Simulation summary

formula & space group & case & theory & remark & volume [Å³ per atom] & experimental value \\
\hline
Nb2SnO6 & C2/c & - & MACE-MPA-0 (machine-learned potential) & - & 13.7 & volume = 12.87 Å³/atom (diffraction) \\
C5H14ClN3 & P21/c & at 6 GPa & optB88-vdW & - & 6.9 & C5H14ClN3 (P21/c) at ambient pressure: volume = 8.96 Å³/atom (143 K, diffraction) \\
germanium carbide & P3m1 & (0001)-plane biaxial strain: -1% & rev-vdW-DF2 & - & 12.6 & - \\
Ba1 Cu1 Zn2 & R3m & - & DFT (r2SCAN) & - & 23.5 & - \\
Ni7 Re1 & Fm-3m & - & DFT (r2SCAN) & doubtful & 11.0 & - \\
Be1 Mg2 Te5 Zn2 & I-4m2 & -1.6% uniaxial deformation along [110] & DFT (PBEsol) & - & 28.6 & - \\
Hg1 Pb2 Se1 Te3 Zn1 & Pmm2 & - & PET-OMat-S (machine-learned potential) & - & 38.6 & - \\
Co6 Ir1 Pt5 & Cmmm & - & SevenNet-l3i5 (machine-learned potential) & - & 13.4 & - \\